Computed values

At the PBEsol level, potassium lutetium sulfide [#194] shows a bulk elastic modulus of 49 GPa. At the MS-B86bl level, Ag$_{5}$Au$_{2}$ [#139] (+2% biaxial strain parallel to (100)) (remark: doubtful: the k-mesh, or the interpolation on it, may be too coarse) shows a density of electronic states g(E) within roughly 0.2 eV on either side of the Fermi level of 0.249 states/eV per atom. At the HSE06+D3 level, POF [P21] (+3.6% uniaxial strain along [001]) shows a longest O bond length in the first coordination shell of 1.644 angstrom. At the SevenNet-0 (machine-learned potential) level, ZrW$_{2}$AlC$_{4}$ [#12] shows a lowest zone-center optical phonon frequency (negative if imaginary) of -114.0 cm⁻¹. According to LDA, PdO$_{2}$F$_{5}$ [#1] (ε_[001] = -2.4%, uniaxial) has a density of electronic states g(E) within roughly 0.2 eV on either side of the Fermi level of 0.613 states/eV per atom. According to PBEsol, TiTaFeCo [#216] (-1% biaxial strain parallel to (001)) has a net magnetization of 0.42 μB/atom. According to r2SCAN, SrMg2Ni [Cmcm] has a volume per atom of 24.2 Å³ per atom. At the HSE06 level, HfNi$_{2}$Zn [#123] shows an E$_{f}$ of -0.32 eV per atom. According to SevenNet-0 (machine-learned potential), ordered HfTiHgAl$_{0.5}$Ga$_{0.5}$ [#25] has a lowest zone-center optical phonon frequency (negative if imaginary) of 37.90 cm⁻¹. According to PBEsol, Ca$_{4}$Hf$_{3}$O$_{10}$ [#139] has a conduction-band effective mass of 0.51 m0. According to LDA, BaSrCaRuO$_{6}$ [#216] (remark: not the ground state; doubtful) has a volume per atom of 13.5 Å³ per atom. According to PBEsol, hcp Pt [P63/mmc] has a volume per atom of 15.1 Å³ per atom. In experiments on Pt (Fm-3m), the volume is 15.09 Å³/atom (diffraction).